DFT results

- Al7P6Sb (space group Cm), at 2 GPa: GFN1-xTB (tight binding) mean atomic volume 21 Å³ per atom
- Pb<sub>4</sub>MgS<sub>5</sub> (space group R-3m, no. 166): MACE-MPA-0 (machine-learned potential) mean atomic volume 25 Å³ per atom
- In<sub>3</sub>AgHf<sub>4</sub> (space group I4/mmm, no. 139): PBEsol mean atomic volume 20 Å³ per atom
- Pd<sub>2</sub>Nb (space group Immm, no. 71), +2.4% (001) biaxial strain: HSE06 mean atomic volume 16 Å³ per atom
- MnPd4Pt (space group C2/m), +2% biaxial strain in the (001) plane: CHGNet 0.3.0 (machine-learned potential) mean atomic volume 16 Å³ per atom
- CoPd<sub>2</sub>Ti (space group P4/mmm, no. 123): MS2 mean atomic volume 14 Å³ per atom
- CuZr (space group Pm-3m), +1.5% uniaxial strain along [111]: WC mean atomic volume 17 Å³ per atom
- WFeRu6 (space group P4/mmm): PBEsol (remark: not the ground state) mean atomic volume 13 Å³ per atom
- Hg3Zn2S5 (space group I-4m2), +0.5% uniaxial strain along [001]: HSE06 mean atomic volume 23 Å³ per atom
- CuPt-ordered In<sub>0.5</sub>Ga<sub>0.5</sub>Sb: PBEsol mean atomic volume 32 Å³ per atom
- ordered AlP<sub>0.5</sub>As<sub>0.5</sub> (space group I-42d, no. 122): SevenNet-0 (machine-learned potential) mean atomic volume 22 Å³ per atom
- LaY2ScP4 (space group Imma), Imma order with 46% unlike pairs: r2SCAN mean atomic volume 23 Å³ per atom
- GdAgOSe (space group P4/nmm), +4.5% biaxial strain in the (001) plane: mBEEF mean atomic volume 20 Å³ per atom
- 8H-ZnS: r2SCAN mean atomic volume 20 Å³ per atom; vs observed: volume = 19.71 Å³/atom (8-layer polytype, diffraction)
- Sr3Ca3SeTeS4 (space group C2): PBEsol mean atomic volume 27 Å³ per atom
- ordered Cd<sub>0.625</sub>Hg<sub>0.375</sub>S<sub>0.875</sub>Te<sub>0.125</sub> (space group Cm, no. 8): PBEsol mean atomic volume 26 Å³ per atom
- ordered CsLaTe<sub>0.5</sub>Se<sub>1.5</sub> (space group P3m1, no. 156), +2% (11-20) biaxial strain: SevenNet-0+D3(BJ) (machine-learned potential) mean atomic volume 38 Å³ per atom
- Mg<sub>2</sub>PN<sub>3</sub> (space group Cmc2<sub>1</sub>, no. 36), uniaxial [010] strain of -1.2%: HSE06 mean atomic volume 11 Å³ per atom; vs observed: unstrained Mg2PN3 (Cmc21): volume = 10.87 Å³/atom (diffraction)
- Cr4AgHgSe8 (space group F-43m), spins parallel: WC mean atomic volume 22 Å³ per atom
- Co6CuAg (space group Pmm2), at 7.5 GPa: EAM (force field) mean atomic volume 12 Å³ per atom
- Mo<sub>3</sub>W<sub>2</sub>Al<sub>4</sub> (space group P-3m1, no. 164): PET-OMAD-S (machine-learned potential) mean atomic volume 15 Å³ per atom
- As<sub>2</sub>S<sub>2</sub>Se (space group R-3m, no. 166), -0.75% (0001) biaxial strain: PET-MAD-S 1.6+D3(BJ) (machine-learned potential) mean atomic volume 21 Å³ per atom
- Ni<sub>5</sub>Al<sub>7</sub> (space group Pmm2, no. 25): PBEsol mean atomic volume 13 Å³ per atom
- GaCo<sub>3</sub>Fe<sub>2</sub> (space group P-3m1, no. 164), +1% (0001) biaxial strain: PBEsol mean atomic volume 11 Å³ per atom